First-principles data

crystal  symmetry  case  theory  remark  result  expt.
chalcopyrite zinc silicon diarsenide  I-42d  (110) biaxial strain, ε = -2.4%  DFT (r2SCAN)  -  E(ε) − E(0) 13.54 meV/atom; mean biaxial stress (tension positive) -4.215 GPa  -
VFe4AlSi2  R3m  -2.4% uniaxial strain along [0001]  DFT-PBEsol  -  volume 10.6 Å³/atom  -
AgAlSiTe2Se2  C2  C2 order with 33% unlike pairs  PET-OMAD-S (machine-learned potential)  -  ΔH_f -0.30 eV/atom  -
PdPb  Cmcm  -  PBEsol+DMFT  -  calculated band gap 0.00 eV  -
Hf1 Ir4 Ti1 Zn2  I4mm  -  DFT-PBEsol  -  ΔH_f -0.62 eV/atom  -
C4H14Br2CoN2O6  P21/c  -  DFT-PBEsol  -  crystallographic density D_x 2.162 g cm⁻³; average nearest-neighbor distance ⟨d_NN⟩ 1.184 Å; length of lattice vector a 9.675 Å; cell parameter along the b axis 6.962 Å; c lattice constant 11.18 Å; lattice parameter β (conventional cell) 124.3 deg  -
Bi1 Na2 S2 Sc1 Se2  P2/m  (001) biaxial strain, ε = +1.5%  HSE06+BSE  -  median of the optical transition energies 4.079 eV  -
InAl2Ga2P3As2  Cm  -  DFT-PBEsol  -  volume 22.2 Å³/atom  -
Rb2LiRhF6  Fm-3m  -  hybrid DFT (HSE06)  -  effective mass of electrons 2.46 m_e  -
Al1 Cd1 In1 Se4  I-4  -  LAK  doubtful: it includes the strain energy of another functional's geometry  ΔH_f -0.87 eV/atom  -
Fe6 Ge1 O8  Fm-3m  pressurized to 6 GPa  hybrid DFT (HSE06)  -  net magnetization 0.80 μ_B/atom  -
Li3CuCl4  R3m  -  WC  doubtful: it includes the strain energy of another functional's geometry  ΔH_f -1.49 eV/atom  -
Co3N  P6322  -1.6% biaxial strain in the (10-10) plane  DFT-PBEsol  -  calculated band gap 0.00 eV  -
Au3 Ca2 In2 Pd1  P3m1  pressurized to 2 GPa  r²SCAN+SOC  -  volume 21.1 Å³/atom  -
Al1 Mn4 W1  F-43m  -  hybrid DFT (HSE06)  doubtful; without LO-TO splitting  top zone-centre optical mode 434 1/cm  -
Mg2 Pb1 Sr1 Te4  P2/m  -  SevenNet-l3i5 (machine-learned potential)  -  shear modulus (VRH average) 16.86 GPa; Young's modulus (Voigt–Reuss–Hill average) 44.07 GPa; ν_VRH 0.307; polycrystalline longitudinal elastic wave velocity v_l 3.287 km s⁻¹; transverse sound velocity v_t of the polycrystalline aggregate 1.735 km s⁻¹; Debye temperature from elastic wave velocities 182.6 K  -
Cd3 S1 Se5 Zn3  Cm  -  DFT (r2SCAN)  -  ΔH_f -0.79 eV/atom  -
Co1 Fe1 Sb2 Ti2  R3m  -  DFT (LDA)  doubtful: it includes the strain energy of another functional's geometry  ΔH_f -0.59 eV/atom  -
S2 Se4 Ta2 Ti1  P3m1  -  vdW-DF3-opt1  -  ΔH_f -0.99 eV/atom  -
Cd2 Mg1 S6 Zn3  P3m1  (11-20) in-plane biaxial strain of +2%, no out-of-plane cell relaxation  hybrid DFT (HSE06)  -  average nearest-neighbor distance ⟨d_NN⟩ 2.434 Å; d_min(S–first shell) 2.375 Å; distance from sulfur to the furthest atom in its first coordination sphere 2.578 Å  -
Al1 N1 V2  P63/mmc  -  hybrid DFT (HSE06)  -  volume 11.3 Å³/atom  -
In4GaN5  I-4  +1.2% biaxial strain in the (001) plane  HSE12  -  calculated band gap 1.15 eV  Ga0.2In0.8N (alloy, P63mc): band gap 0.98 eV (film, 10 K, photoluminescence)
F6 K1 U1  R-3  -  DFT (r2SCAN)  -  net magnetization 0.12 μ_B/atom  -
Fe5 Pd2 Pt2  C2/m  -  EAM (force field)  -  frequency of the lowest Γ-point optical mode (negative values denote imaginary frequencies) 79.54 1/cm  -
Cd4 S2 Se1 Te1  P3m1  -  AM05  -  ΔH_f -0.51 eV/atom  -
Ge3 H3 O6 Y1  R3m  with the lattice vectors of ScGe3O6H3  vdW-DF-cx  -  m_h* (harmonic average over directions) 3.024 m_e  -
ordered Cs0.5K1.5S  P-4m2  with the lattice vectors of CsRb3S2  DFT-PBEsol  -  K_0 12 GPa  -
Ag3CuSe2  R32  -1% biaxial strain in the (11-20) plane  PET-OMAD-S (machine-learned potential)  -  E(ε) − E(0) 1.216 meV/atom; mean biaxial stress (tension positive) -1.002 GPa  -
Br3 Cl1 Ge1 Tl2  Immm  -  GAM  -  frequency of the lowest Γ-point optical mode (negative values denote imaginary frequencies) -129.8 1/cm; lowest photon energy hν with α ≥ 10 μm⁻¹ 2.380 eV; optical reflectivity at a wavelength of 589 nm 20.93 %; n at 589 nm 2.612; extinction coefficient at 193 nm 1.228  -
Al3 Bi2 P1  P4/mmm  -  DFT (r2SCAN)  -  volume 21.6 Å³/atom  -
Bi2 Ca1 Zn2  P-3m1  -  DFT-PBEsol  -  near-Fermi-level density of states (DOS, window half-width ≈ 0.2 eV) 0.075 states/eV per atom  -
Ti5 Zn3  Cmmm  with the lattice vectors of Ti5Al3  DFT-PBEsol  -  near-Fermi-level density of states (DOS, window half-width ≈ 0.2 eV) 1.227 states/eV per atom  -